Be substituting for Mg in MgB4 in Pnma (1 in 8) was studied in optB86b-vdW (remark: doubtful: it includes the strain energy of another functional's geometry), where its substitution energy equals 1.50 eV.
Within EV93, a two-dimensional structure of ScSeCl in Pmmn, orthorhombic (2 ML) is found to have a mean electron mass of 1.20 electron masses.
a (10-10)-oriented TiNb2Ru3 surface in P-3m1, trigonal (film thickness 7.6 Å) was studied in vdW-DF3-opt2, where its theoretical band gap equals 0.00 eV.
a (0 1 0)-oriented BaSr4O5 surface in C2/m, monoclinic (film thickness 7.3 Å) was studied in HISS (remark: doubtful: it includes the strain energy of another functional's geometry), where its surface energy equals 1.12 J/m².
ZrCl2 in Fmm2 was studied in DFT (LDA), where its volume equals 20.3 Å³ per atom. As measured, ZrCl2 (R3m) has a volume of 21.33 Å³/atom (diffraction).
Within r2SCAN-L, Sn6Se5 in C2/m, monoclinic is found to have a density of states within about 0.4 eV of the Fermi level of 0.338 states/eV per atom.
Within DFT-HSE06, molybdenum diphosphide in Cmc2_1, orthorhombic is found to have a theoretical band gap of 0.00 eV. In experiments on it, the band gap is 0 eV (orthorhombic Cmc21, metallic, no gap).
Within DFT-r2SCAN, cobalt incorporated on the nickel sublattice (next to 8 Cu and 2 Ni) in YNi3Cu9 in P-1, triclinic (on 1 of 6 sublattice sites) is found to have a lattice constant a of 4.745 Å, a lattice constant b of 6.323 Å, a lattice constant c of 6.337 Å, a mean distance from the doped site to its 10 nearest neighbours of 2.458 Å and a change in volume per atom of 0.478 %.
LaRh2Cu4 in I4/mmm, tetragonal was studied in r2SCAN+D3(BJ)+SOC, where its density of states within about 0.4 eV of the Fermi level equals 0.708 states/eV per atom.
a (1 1 0)-oriented half-Heusler HfPtPb surface in F-43m, cubic (film thickness 6.8 Å) was studied in vdW-DF-C09 (remark: doubtful: it includes the strain energy of another functional's geometry), where its surface energy equals 1.85 J/m².
Within PET-OMat-S (machine-learned potential), Mn2Pt6Ni in Fmmm (remark: not the ground state; without LO-TO splitting) is found to have a top optical phonon of 245 cm⁻¹.
a (1 0 0)-oriented LaIr2Al2 surface in P4/nmm, tetragonal (film thickness 12.8 Å) was studied in r2SCAN+D3(BJ), where its surface energy equals 1.94 J/m².
Within DFT-PBEsol, a (10-10)-oriented Y2Fe3Al surface in P6_3/mmc, hexagonal (film thickness 13.4 Å) is found to have a density of states within about 0.2 eV of the Fermi level of 1.023 states/eV per atom, a spin polarisation near the Fermi level of -28.75 % and a largest spin moment on one atom of 2.106 μB.
Within DFT-HSE06, neutral yttrium on the ruthenium site (site 1 of 2) in Y3RuO6 in R-3, rhombohedral (supercell of 40 atoms) is found to have a theoretical gap between filled and empty levels of 0.649 eV, a net spin moment of the cell of 3 μB and a largest spin moment on one atom of 1.272 μB.
Within PET-OMAD-S (machine-learned potential), Cu4Zn2Sn2CSe7 in Cm, monoclinic (dopant pair: middle) is found to have an interaction energy of the pair (negative for attraction) of 0.149 eV.
Within DFT-r2SCAN, GaAlSTe2 in Cc, monoclinic is found to have a theoretical band gap of 2.24 eV.
Within DFT-r2SCAN, Si3Ge5 in Cm is found to have a mean distance from Si to its 4 nearest neighbours of 2.405 Å and a mean distance from Ge to its 4 nearest neighbours of 2.419 Å.
Within r2SCAN+D3(BJ)-ATM, Ca2Pd2TeSeO12 in C2, monoclinic is found to have an energy of formation of -1.44 eV per atom.
Within GFN1-xTB (tight binding), Bi4STe4Se in Cm is found to have a bulk modulus of 68 GPa.
a (10-10)-oriented Nb2ZnAl3 surface in P6_3/mmc, hexagonal (film thickness 4.4 Å) was studied in PBEsol+DMFT, where its largest lasting moment of a d shell in the paramagnet equals 0.253 μB, its largest instantaneous moment of a d shell equals 1.790 μB and its mass enhancement of the quasiparticles equals 1.136.
W3Ir in Pm-3n, cubic was studied in DFT-HSE06, where its volume equals 15.4 Å³ per atom.
The (100) surface of MnCo5Ga2 in I4/mmm (6.0 Å film) was studied in DFT-r2SCAN, where its theoretical band gap equals 0.00 eV.
Bismuth incorporated on the sulfur sublattice (site 2 of 3) in PdNb2S6 in C2/m, monoclinic (on 1 of 18 sublattice sites) was studied in HSE06+D3(BJ), where its density of states within about 0.4 eV of the Fermi level equals 0.161 states/eV per atom.
FeCo2 in C2/m, monoclinic was studied in PBEsol+SOC, where its density of states within about 0.2 eV of the Fermi level equals 0.930 states/eV per atom, its largest spin moment on one atom equals 2.594 μB and its largest orbital moment on one atom, in size equals 0.072 μB.
Ga substituting for Zn (site 5 of 5) in CdZn5Se4Te2 in Cm (1 in 15) was studied in DFT-HSE06 (remark: doubtful: it includes the strain energy of another functional's geometry), where its substitution energy equals 1.59 eV.
Within HSE03, the (101) surface of Ag3Te2 in P-421m (8.3 Å film) is found to have a work function of 5.50 eV.
Within DFT-PBEsol, Na5BrI4 in I4/mmm, tetragonal is found to have an energy of formation of -1.46 eV per atom.
Within HISS, a neutral Ni vacancy in NiGaSn in F-43m (24-atom cell) is found to have a density of states within about 0.4 eV of the Fermi level of 0.273 states/eV per atom.
The neutral oxygen self-interstitial in Ag5Pb2O6 in P-31m, trigonal (supercell of 39 atoms) was studied in DFT-PBEsol, where its density of states within about 0.4 eV of the Fermi level equals 0.223 states/eV per atom.
Zinc incorporated on the gallium sublattice (next to 1 As and 3 P) in In4Ga2P3As3 in Pm, monoclinic (on 1 of 4 sublattice sites) was studied in DFT-HSE06 (remark: doubtful: it includes the strain energy of another functional's geometry), where its substitution energy equals 0.92 eV.
a (1 1 0)-oriented Rb2PdCl3I surface in Amm2, orthorhombic (film thickness 6.2 Å) was studied in sX-LDA, where its theoretical band gap equals 2.40 eV.
Within PBEsol+D3, Na3LiO4 in Cm, monoclinic is found to have an energy of formation of -1.17 eV per atom.